When monoclinic Ge2BiSbTe5 [#8] is calculated with PBE0@PBE, the computed energy gap is 1.40 eV.
When the (001) surface of tetragonal AgLi [#141] (slab thickness = 7.5 Å) is calculated with PBE, the work function Φ is 3.35 eV.
We ran PBEsol on a two-dimensional (2D) nanosheet of CdI2-type PtO2 (1 monolayer) and found that its electron effective mass is 1.38 m₀.
We ran LDA on a two-dimensional (2D) nanosheet of rhombohedral Ga2TeSe [#160] (1 monolayer) (remark: doubtful) and found that its electron affinity is 4.18 eV.
We ran PBE on the (100) surface of tetragonal Sn2Pb3SeTe4 [#107] (slab thickness = 6.7 Å) and found that its ionization potential is 4.23 eV.
We ran PBE on the (010) surface of monoclinic Cd4S3Se [#8] (slab thickness = 4.2 Å) and found that its ionization potential is 6.08 eV.
When the (100) surface of tetragonal Li3PS4 [#121] (slab thickness = 5.5 Å) is calculated with r2SCAN, the ionization potential is 5.94 eV.
We ran PBE on cubic In4As3P [#215] and found that its V/N is 28.6 A^3/atom.
In the lab, MoWS4 (alloy, P63/mmc) shows a band gap of 1.4 eV (photoluminescence at ambient conditions). When trigonal MoWS4 [#164] is calculated with GFN1-xTB (tight binding) (remark: doubtful: it relaxed to a cell whose proportions differ from the given one's by over 8%), the computed largest gap near EF is 0.712 eV and the computed energy of the lowest unoccupied state relative to the highest occupied state is 0.712 eV.
We ran PBE+D3(BJ) on a sheet of PtSSe [P-3m1] (4 layers) and found that its mean NN distance is 2.445 angstrom, its thickness between the outermost atoms is 16.90 angstrom and its mean spacing of neighbouring layers is 4.772 angstrom.
When rhombohedral Al4CuPt [#166] is calculated with PET-MAD-S 1.6 (machine-learned potential), the lowest zone-center optical phonon frequency (negative if imaginary) is 96.10 cm^-1.
We ran PET-MAD-S 1.6 (machine-learned potential) on the (10-10) surface of AuCdSn2 [P-3m1] (11.7 Å film) and found that its surface energy per unit area is 0.64 J/m^2.
We ran PBE+D3(BJ) on a two-dimensional (2D) nanosheet of hexagonal Ga2SeS [#186] (3L) and found that its computed energy gap is 1.38 eV.
When Ti4MoWNi2Si8 [Cm] is calculated with PBEsol, the density of states N(E) averaged over approximately EF ± 0.4 eV is 0.445 states/eV per atom and the enthalpy of mixing ΔH_mix from the Pm end members Ti2MoNiSi4 and Ti2WNiSi4 is -0.300 meV per atom.
We ran PBE+D3(BJ) on a two-dimensional (2D) nanosheet of rhombohedral Ti2N2ClBr [#160] (2L) (remark: doubtful) and found that its ionization potential is 5.51 eV.
When a two-dimensional (2D) nanosheet of monoclinic MoW3S8 [#8] (1 monolayer) is calculated with PBE+D3(BJ), the mean NN distance is 2.408 angstrom, the thickness between the outermost atoms is 3.148 angstrom and the lattice parameter along the a axis is 6.316 angstrom.
We ran PBE on orthorhombic IrTiO4 [#65] and found that its density of states N(E) averaged over approximately EF ± 0.4 eV is 0.361 states/eV per atom.
When monoclinic Bi2InAg3O6 [#12] is calculated with PBEsol, the maximum zone-centre vibrational frequency of the computational cell is 562.8 cm^-1.
In the lab, GaSb (zinc blende, F-43m) shows an electron affinity of 4.06 eV. When the (10-10) surface of wurtzite GaSb [#186] (slab thickness = 11.4 Å) is calculated with PBE, the electron affinity is 4.08 eV.
When PdPt3 [Pm-3m] is calculated with PET-OMAD-S (machine-learned potential), the V/N is 14.8 A^3/atom.
We ran PBEsol on lead substituting for gallium (Pb_Ga) (site 2 of 3) in trigonal AlGaAs2 [#156] (1/9 substitution) and found that its lattice parameter along the a axis is 4.028 angstrom, its unit-cell parameter c is 19.91 angstrom, its average bond length at the dopant site (4 nearest neighbors) is 2.751 angstrom and its change in cell volume per atom is 2.209 %.
We ran PET-MAD-S 1.6 (machine-learned potential) on a neutral S-on-Pb antisite (next to 6 Te) in Pb4SnS2Te3 [C2/m] (30-atom cell, from the pure elements) and found that its defect formation enthalpy ΔHf is 1.97 eV.
When monoclinic AlGaS3 [#8] is calculated with PET-MAD-S 1.6 (machine-learned potential), the Hill-averaged shear modulus GH is 36.87 GPa, the isotropic Young's modulus in the Voigt–Reuss–Hill (VRH) scheme is 95.38 GPa, the VRH Poisson's ratio is 0.294, the longitudinal wave speed cL in a polycrystal is 6.132 km/s, the transverse elastic wave velocity in the polycrystal is 3.315 km/s and the Debye temperature from elastic wave velocities is 412.1 K.
Measurements on GaAs (F-43m) find an ionisation energy of 5.5 eV (photoemission threshold). When the (11-20) surface of WZ GaAs (slab thickness = 10.0 Å) is calculated with PBE+D3, the ionization potential is 5.08 eV.
We ran PBE on the (010) surface of monoclinic SnGeSb2Te5 [#8] (slab thickness = 6.2 Å) and found that its surface energy per unit area is 0.08 J/m^2.
We ran revPBE on the (10-10) surface of Mg2CdO3 [P-3m1] (10.6 Å film) and found that its work function Φ is 3.58 eV.
We ran MACE-MPA-0+D3(BJ) (machine-learned potential) on a two-dimensional (2D) nanosheet of rhombohedral Bi2Te3 [#166] (1 monolayer) and found that its cleavage energy Ecl is 0.49 J/m^2.
We ran PBEsol on indium substituting for copper (In_Cu) in orthorhombic CuSe2 [#58] (1/8 substitution) and found that its density of states N(E) averaged over approximately EF ± 0.4 eV is 0.415 states/eV per atom.
When the (11-20) surface of trigonal Al2GaSb3 [#156] (slab thickness = 4.4 Å) is calculated with PBE0@PBE, the electron affinity is 3.15 eV.
We ran PET-OMat-S (machine-learned potential) on orthorhombic Ga8PtAg [#21] and found that its maximum zone-centre vibrational frequency of the computational cell is 188.2 cm^-1.
We ran optB88-vdW on the (110) surface of tetragonal NaKH2 [#123] (slab thickness = 12.8 Å) and found that its ionization potential is 3.82 eV.
When monoclinic H4MnO2Cl2 [#12] is calculated with optB86b-vdW (remark: not the ground state), the maximum atom-resolved spin moment is 4.458 μB.